Computed values

When RbTiO(AsO4) (Pna21) is calculated with RPBE, the length of lattice vector a is 13.651 Å, the b lattice parameter is 6.874 Å and the lattice constant c is 11.039 Å. When RbTiO(AsO4) (Pna21) is measured, a = 13.218, b = 6.65, c = 10.761 Å (10 K, diffraction, on the paper's own axes).
We ran r2SCAN0 on CsCl-type CoTi and found that its local spin moment on Ti is 0.56 μB and its local spin moment on Co is 1.91 μB.
When LaSbS2Br2 (P21/c) (on the r2SCAN+rVV10 structure) is calculated with HSE06 with spin-orbit coupling, the theoretical minimum vertical gap between the valence and conduction bands is 2.97 eV.
When hcp Dy (P63/mmc) is calculated with PET-OMat, Reuss's bound at 300 K, on a structure that the potential relaxed and DFT didn't, the bulk elastic modulus is 35 GPa. When it is measured, the bulk modulus is 40.5 GPa (α, hexagonal).
We ran PBE0 on NiPS$_{3}$ (nickel hexathiohypodiphosphate) (C2/m, #12) and found that its theoretical minimum vertical gap between the valence and conduction bands is 3.86 eV. When NiPS3 (C2/m) is measured, the optical gap is 1.6 eV (monoclinic).
When Mn$_{2}$CaO$_{4}$ marokite is calculated with DFT-HSE06, the length of lattice vector a is 3.173 Å, the b lattice parameter is 9.990 Å and the lattice constant c is 9.657 Å. As measured, it has a = 3.159, b = 9.996, c = 9.678 Å (300 K, diffraction, on the paper's own axes).
When L12-ordered IrMn$_{3}$ is calculated with RPBE, the net magnetization is 0.44 μB per atom.
When MoSi2-type Al$_{2}$Os is calculated with r2SCAN0, the theoretical minimum vertical gap between the valence and conduction bands is 2.90 eV.
When C14 Fe$_{2}$Nb is calculated with DFT-PBE, the local spin moment on Nb is 0.12 μB.
When rock-salt sodium iodide (on the r2SCAN+rVV10 structure) is calculated with r2SCAN+rVV10 with independent particles and G0W0's gap, where absorption reaches 1 per μm, the theoretical optical energy gap is 6.24 eV. Experimentally, it has a band gap of 5.89 eV.
When pyrite-type SiP2 (Pa-3) (on the r2SCAN structure) is calculated with DFT-HSE06, the theoretical band gap E$_{g}$ is 0.00 eV. Experiment gives SiP2 (Pnma) an optical gap of 2.06 eV (5.5 K, A-exciton photoluminescence).
We ran MS2 on CrSc$_{3}$O$_{6}$ (R$\bar{3}$, #148) and found that its length of lattice vector a is 8.767 Å and its lattice constant c is 10.219 Å. When it is measured, a = 8.82, c = 10.22 Å.
When EuLi$_{2}$GeS$_{4}$ (I$\bar{4}$2m, #121) (on the r2SCAN structure) is calculated with r2SCAN0, the theoretical band gap E$_{g}$ is 3.16 eV. In experiments on it, the band gap is 2.54 eV (tetragonal).
We ran revPBE on RhGd (Pm$\bar{3}$m, #221) and found that its length of lattice vector a is 3.487 Å. Experiment gives RhGd (Pm-3m) a = 3.435 Å (CsCl type, 298 K).
We ran r2SCANh on MnP-type nickel monosilicide (Pnma, #62) and found that its isotropic shear modulus is 98.2 GPa, its tensile modulus (isotropic) is 251 GPa, its ν$_{iso}$ is 0.278, its elastic tensor component C$_{11}$ is 314 GPa, its elastic tensor component C$_{12}$ is 180 GPa and its elastic tensor component C$_{13}$ is 93.3 GPa. When NiSi (Pnma) is measured, the Young's modulus is 132 GPa (average for polycrystalline thin film).
When rock-salt cerium monosulfide is calculated with rVV10, the enthalpy of formation is -2.12 eV atom⁻¹. When CeS (Fm-3m) is measured, the formation enthalpy is -459.4 kJ/mol, or -2.381 eV/atom (298 K).